H5AsP2O10 (P-1) / r²SCAN+D3(BJ) / volume: 9.4 Å³ per atom
chalcopyrite cadmium germanium diarsenide / r2SCAN / volume: 25.3 Å³ per atom
TaWMoAsP2 (Cm) / PBE / volume: 15.6 Å³ per atom
wolframite-type indium orthotantalate / r2SCAN / volume: 12.2 Å³ per atom [experiment: volume 11.98 Å³/atom (diffraction)]
hcp copper (P6_3/mmc) / r2SCAN / volume: 11.5 Å³ per atom [experiment: Cu (Fm-3m): volume 11.49 Å³/atom (180 K, diffraction)]
triarsenic acid (P-1) / rev-vdW-DF2 / volume: 10.3 Å³ per atom [experiment: volume 10.29 Å³/atom (diffraction)]
Co4Cu (Immm) / PET-OMat-S (machine-learned potential) / volume: 11.1 Å³ per atom
TaAg3 (Pm-3m) / PBE / volume: 18.1 Å³ per atom
B4PN3 (P-43m) / r2SCAN / volume: 7.3 Å³ per atom
calcium tin oxide (I4/mcm) / rigid-ion Morse (force field) / volume: 12.5 Å³ per atom [experiment: CaSnO3 (Pm-3m): volume 10.97 Å³/atom (diffraction)]
cadmium germanium nitride (P3m1) / PBEsol / volume: 13.4 Å³ per atom
Hg2ZnTe3 (Imm2) / PBEsol+D3 / volume: 32.3 Å³ per atom
Y2ZnCu (Fm-3m) / PBEsol / volume: 20.5 Å³ per atom
Ga3As2Sb (I-4m2) / PBEsol / volume: 24.8 Å³ per atom
PtSn4 (Ccce) / PET-MAD-S 1.6 (machine-learned potential) / volume: 24.0 Å³ per atom [experiment: volume 23.39 Å³/atom (diffraction)]
ordered Al1.5Ga0.5O3 (Cm) / PET-OMAD-S (machine-learned potential) / volume: 9.8 Å³ per atom